compound	symmetry	system	experiment	theory	remark	result
hexagonal LiO	P63/mmc	Na substituting for Li (site 1 of 2), 1 in 36	-	HSE06 hybrid DFT	-	substitution energy E_sub 0.93 eV
NaZn2GaO4	I-42m	-	-	r2SCAN meta-GGA	-	directional harmonic mean hole mass ⟨1/mh*⟩⁻¹ 0.799 m0
Cu₂PtMn(1 0 0) surface	I4/mmm, no. 139	3.7 Å film	-	GGA-PBEsol	-	magnetization M 1.15 μB per atom
Sc₂SSe₂	Immm, no. 71	-	-	r2SCAN meta-GGA	-	a-axis lattice constant 3.733 Å; b-axis lattice constant 5.397 Å; lattice constant c 11.51 Å
In₃BiSb₂Te₉	Cm, no. 8	2D form, 1 layer	-	rVV10	doubtful	ionisation energy 5.35 eV
VTi₂Ta₃C₆	P1̄, no. 2	Hf_Ta (site 2 of 2), 1 in 6	-	HSE06 hybrid DFT	-	D(E) averaged from about 0.4 eV below to about 0.4 eV above EF 0.264 states/eV per atom
MoRb₂KSe₄	I4̄2m, no. 121	-	-	GGA-PBEsol	-	largest single-site spin moment (m_max) 0.614 μB
Pd₄Mo	R3̄m, no. 166	-	-	EAM (force field)	-	cell volume per atom 15.3 Å³ per atom
VP₄(0 0 1) surface	C2/m, no. 12	19.5 Å film	-	r2SCAN+rVV10	-	D(E) averaged from about 0.2 eV below to about 0.2 eV above EF 0.343 states/eV per atom
Zn₃Cu₂Au₄	C2/m, no. 12	-	-	r2SCAN+SOC	-	heat of formation -0.16 eV per atom
cubic perovskite SrCsF₃	-	K_Sr, 1 in 8	-	GGA-PBEsol	-	net magnetic moment of the simulation cell (spin only) 0.996 μB; largest single-site spin moment (m_max) 0.142 μB
MoTi₂Mg(1 1 0) surface	P4/mmm, no. 123	9.1 Å film	-	r2SCAN meta-GGA	-	average nearest-neighbor distance 2.668 Å; film thickness measured between the outermost atomic centers 7.003 Å; shortest interatomic distance d_min 2.543 Å
cotunnite HfO₂	Pnma, no. 62	Cd_Hf, 1 in 8	-	TASK	-	net magnetic moment of the simulation cell (spin only) 1.996 μB; largest single-site spin moment (m_max) 0.389 μB
Ru₈GeSi₇	P4/mmm, no. 123	neutral Ge_Si (site 1 of 5), 32-atom cell	-	HSE06 hybrid DFT	-	D(E) averaged from about 0.4 eV below to about 0.4 eV above EF 0.124 states/eV per atom
CdS	P1, no. 1	-	CdS (P63mc): band gap = 2.42 eV	GGA-PBEsol	-	calculated largest energy gap near the Fermi level 1.037 eV; calculated energy separation between the highest filled and lowest empty states 1.037 eV
Hf6AlAs2	P-62m	-	-	MS-B86bl	-	D(E) averaged from about 0.4 eV below to about 0.4 eV above EF 0.372 states/eV per atom